Within GGA-PBEsol, Cs₂TeCl₄Br₂ (100) [I4/mmm] (11.3 Å film) is found to have a CBM depth below vacuum of 3.97 eV.
Cu₂SiS₂Se (010) [Imm2] (11.0 Å film) was studied in r²SCAN, where its CBM depth below vacuum equals 4.00 eV.
Within HISS, CaSb (112̄0) [R3m] (9.7 Å film) is found to have a CBM depth below vacuum of 3.62 eV.
Measurements on InAs (F-43m) find an electron affinity of 4.9 eV. Within PBEsol+D3(BJ), InAs (001) [P4₂/mnm] (10.8 Å film) is found to have a CBM depth below vacuum of 4.52 eV.
A 2D slab of NiTa₂F₁₂ [P1̄] (1 layer) was studied in LDA+U, where its CBM depth below vacuum equals 5.10 eV.
The (010) surface of AgCdAlTe3 [Cm] (6.6 Å film) was studied in GGA-PBEsol, where its CBM depth below vacuum equals 4.36 eV.
MgMnBi₂S₄Br₂ (110) [C2/m] (11.1 Å film) was studied in r²SCAN (remark: not the ground state), where its CBM depth below vacuum equals 4.04 eV.
The (10-10) surface of beta-SrCN2 [R-3m] (5.7 Å film) was studied in HISS, where its CBM depth below vacuum equals 2.75 eV.
Within HSEsol, Cs₂CaF₄ (001) [I4/mmm] (7.4 Å film) is found to have a CBM depth below vacuum of 0.52 eV.
Within r²SCAN, Ba₂NiB₂O₆ (100) [C2/m] (12.3 Å film) is found to have a CBM depth below vacuum of 2.00 eV.
Within GGA-PBEsol, a sheet of GeP is found to have a CBM depth below vacuum of 4.54 eV.
Within BEEF-vdW, the (100) surface of Mg2ZnN2 [C2/m] (18.5 Å film) is found to have a CBM depth below vacuum of 3.78 eV.
A (112̄0) slab of KScSe₂ (about 14 Å thick (on the ordered crystal's own axes)) was studied in r²SCAN, where its CBM depth below vacuum equals 2.84 eV.
SnHg₃Se₄ (100) [I4̄2m] (15.7 Å film) was studied in rMS-RPBEl, where its CBM depth below vacuum equals 4.22 eV.
MgZn₂S₂Te (100) [Imm2] (8.0 Å film) was studied in r²SCAN+D4, where its CBM depth below vacuum equals 3.21 eV.
BaPdO₃ (112̄0) [P6₃mc] (11.3 Å film) was studied in r²SCAN, where its CBM depth below vacuum equals 3.57 eV.
Within HSE06+D3(BJ), a 2D slab of RhPoAt [C2/m] (2 layers) is found to have a CBM depth below vacuum of 3.91 eV.
alpha-AgVO₃ (001) (5.3 Å film) was studied in r²SCAN+D3(BJ), where its CBM depth below vacuum equals 5.02 eV.
Within r²SCAN+rVV10, a 2D slab of LiCrBr₄ [P2/m] (3 layers) is found to have a CBM depth below vacuum of 5.36 eV.
KYO₂ (112̄0) [P6₃/mmc] (6.9 Å film) was studied in r²SCAN+D3(BJ), where its CBM depth below vacuum equals 0.81 eV.
Within r²SCAN, the (10-10) surface of AlGeO3 [P-31m] (4.2 Å film) is found to have a CBM depth below vacuum of 3.33 eV.
The (110) surface of LiAlSe2 [I-42d] (4.1 Å film) was studied in GGA-PBEsol, where its CBM depth below vacuum equals 3.14 eV.
A 2D slab of rhombohedral CrI₃ (2 layers) was studied in HSE06+D3(BJ), where its CBM depth below vacuum equals 4.56 eV.
ordered Sc₀.₅In₀.₅N (010) [Pmc2₁] (12.2 Å film) was studied in GGA-PBEsol, where its CBM depth below vacuum equals 4.08 eV.
Within DFT-LDA, a 2D slab of CrS₂ [R3m] (1 layer) is found to have a CBM depth below vacuum of 4.97 eV.
Within HSE, Fr₂ScAgCl₆ (110) [Fm3̄m] (11.0 Å film) is found to have a CBM depth below vacuum of 3.08 eV.
Within MGGAC, CsBr₃ (010) [Pnma] (13.1 Å film) is found to have a CBM depth below vacuum of 3.77 eV.
Within r²SCAN+D3(BJ), ordered CdSe₀.₈Te₀.₂ (100) [I4̄] (4.9 Å film) is found to have a CBM depth below vacuum of 4.10 eV.
The (001) surface of RbSbO2 [C2/c] (7.0 Å film) was studied in HSE, where its CBM depth below vacuum equals 1.52 eV.
Within HSE, Al₂Si₂O₇ (010) [P2₁/c] (9.3 Å film) is found to have a CBM depth below vacuum of 3.06 eV.
A 2D slab of SnHgSe₂ [R3m] (2 layers) was studied in r²SCAN+D3(BJ) (remark: doubtful), where its CBM depth below vacuum equals 4.25 eV.
Within GAM, Na₂Tl₃Br₅ (100) [C2/m] (12.7 Å film) is found to have a CBM depth below vacuum of 2.92 eV.